{"compound": "LaAgCdSb2", "space_group": "P3m1, No. 156", "system": "strained +4.5% in shear between [11-20] and [1-100]", "method": "rev-vdW-DF2", "calculated band gap [eV]": 0.21}
{"compound": "cubic strontium titanate", "system": "strained +3.38% in shear between [110] and [001]", "method": "HSE06", "calculated smallest direct gap [eV]": 3.530, "experimental value": "unstrained SrTiO3 (cubic perovskite, Pm-3m): smallest direct gap 3.75 eV"}
{"compound": "SrBeSbH", "space_group": "P3m1, No. 156", "system": "uniaxial [0001] strain of +3%", "method": "PET-MAD-S 1.6 (machine-learned potential)", "volume [Å³/atom]": 19.5}
{"compound": "LaCo2B2", "space_group": "I4/mmm, No. 139", "system": "under 3 GPa pressure", "method": "r²SCAN", "volume [Å³/atom]": 12.9}
{"compound": "Y2C electride", "space_group": "R-3m", "system": "+1.6% biaxial strain in the (0001) plane, other dimensions held", "method": "HSE12s", "lowest optical phonon at the zone centre (negative if imaginary) [cm⁻¹]": 126.2}
{"compound": "La3ZnCd", "space_group": "Cmcm, No. 63", "method": "r2SCAN+SOC", "density of states within about 0.4 eV of the Fermi level [states/eV per atom]": 1.068, "energy of mixing from La3Zn2 and La3Cd2 in the I4/mmm structure [meV/atom]": 17.60}
{"compound": "Hg4SeSPo2", "space_group": "I-4", "method": "GGA-PBEsol", "bulk modulus [GPa]": 45}
{"compound": "CsLiMgTe2", "space_group": "I-4m2", "method": "r²SCAN", "hole mass (harmonic mean over directions) [m_e]": 1.054}
{"compound": "TaZn5", "space_group": "P-62m", "method": "PET-MAD-S 1.6 (machine-learned potential)", "lowest optical phonon at the zone centre (negative if imaginary) [cm⁻¹]": 98.01}
{"compound": "Ga3NSb2", "space_group": "Cm, No. 8", "method": "PET-OMAD-S (machine-learned potential)", "highest zone-centre vibration of the computed cell [cm⁻¹]": 578.1}
{"compound": "YIn2GaN4", "space_group": "P-42m, No. 111", "method": "GGA-PBEsol", "formation energy [eV/atom]": -0.45}
{"compound": "Ga5N4P", "space_group": "Imm2, No. 44", "method": "GGA-PBEsol", "volume [Å³/atom]": 12.8}
{"compound": "Rb2SCl4IBr", "space_group": "I4mm", "method": "r²SCAN", "remark": "doubtful", "hole mass (harmonic mean over directions) [m_e]": 1.515}
{"compound": "K3RbBeP2", "space_group": "R3m, No. 160", "method": "GGA-PBEsol", "remark": "doubtful", "hole mass (harmonic mean over directions) [m_e]": 2.759}
{"compound": "CdAgZn", "space_group": "P-6m2, No. 187", "method": "HSE06", "formation energy [eV/atom]": -0.02}
{"compound": "BSi2As", "space_group": "I-42d, No. 122", "system": "(100)-plane biaxial strain: -0.5%", "method": "LDA", "lowest optical phonon at the zone centre (negative if imaginary) [cm⁻¹]": 148.4}
{"compound": "ZrNbCN", "space_group": "P2_1/m, No. 11", "method": "LDA", "density of states within about 0.2 eV of the Fermi level [states/eV per atom]": 0.333}
{"compound": "beryllium hydride (BeH2)", "space_group": "I-42d, No. 122", "system": "uniaxial [100] strain of -2.4%", "method": "G0W0+BSE", "binding energy of the lowest direct exciton [eV]": 0.856, "energy of the lowest bright exciton [eV]": 7.989, "refractive index at 589 nm with excitons": 1.805, "experimental value": "unstrained BeH2 (phase not stated): refractive index 1.648 (at 589 nm)"}
{"compound": "triiron silicide (Fe3Si)", "space_group": "Fm-3m, No. 225", "system": "uniaxial [001] strain of -0.8%", "method": "PBEsol+DMFT", "largest lasting moment of a d shell in the paramagnet [μB]": 2.344, "largest instantaneous moment of a d shell [μB]": 2.610}
{"compound": "TlAlPAs", "space_group": "Cm, No. 8", "system": "at the lattice parameters of InAlPAs", "method": "GW (G0W0 from r2SCAN)", "calculated smallest direct gap [eV]": 1.064}
{"compound": "YCr2SiP", "space_group": "I4mm", "method": "TM", "remark": "not the ground state", "volume [Å³/atom]": 15.0}
{"compound": "NbTi2SiC4", "space_group": "P3m1, No. 156", "method": "r²SCAN", "formation energy [eV/atom]": -0.22}
{"compound": "Zr2CO", "space_group": "R-3m, No. 166", "method": "HSE06", "density of states within about 0.2 eV of the Fermi level [states/eV per atom]": 0.231, "mean Fermi velocity [10⁵ m/s]": 7.483, "shear modulus (Hill average) [GPa]": 125.2, "Young's modulus (Hill average) [GPa]": 314.2, "elastic constant C11 [GPa]": 396.7, "elastic constant C12 [GPa]": 142.3}
{"compound": "K2Li2Cd2Se3S", "space_group": "C2, No. 5", "method": "GGA-PBEsol", "formation energy [eV/atom]": -1.02}
{"compound": "Au2AgIn", "space_group": "P4/mmm, No. 123", "method": "PET-MAD-S 1.6 (machine-learned potential)", "bulk modulus [GPa]": 84}
{"compound": "Sr4GeTeI2", "space_group": "P2/m, No. 10", "system": "uniaxial [100] strain of -1.5%", "method": "GGA-PBEsol", "energy relative to the unstrained cell [meV/atom]": 0.977, "uniaxial stress, positive in tension [GPa]": -0.564}
{"compound": "Ba2MgTe2I2", "space_group": "I4/mmm, No. 139", "method": "DD-RSH-CAM+SOC", "calculated band gap [eV]": 2.14}
{"compound": "MnAu2Ga", "space_group": "Fm-3m, No. 225", "system": "uniaxial [110] strain of +2.4%, laterally clamped", "method": "PBEsol+DMFT", "calculated band gap [eV]": 0.00}
{"compound": "BaO", "space_group": "P63mc", "method": "rev-vdW-DF2", "calculated smallest direct gap [eV]": 2.265, "experimental value": "BaO (NaCl type, Fm-3m): smallest direct gap 3.98 eV (single crystal, 2 K, direct gap at X point)"}
{"compound": "SO2", "space_group": "Aea2", "method": "G0W0+BSE", "binding energy of the lowest direct exciton [eV]": 3.637, "energy of the lowest bright exciton [eV]": 4.000, "refractive index at 589 nm with excitons": 1.563, "experimental value": "SO2 (Aea2): refractive index 1.48 (film, at 670 nm, 85 K, two-angle laser interferometry)"}
{"compound": "iron trigallide (FeGa3)", "space_group": "P4_2/mnm, No. 136", "method": "r²SCAN", "calculated smallest direct gap [eV]": 0.889}
{"compound": "ZrCu2Ge2", "space_group": "I4/mmm, No. 139", "method": "LDA", "density of states within about 0.2 eV of the Fermi level [states/eV per atom]": 0.326}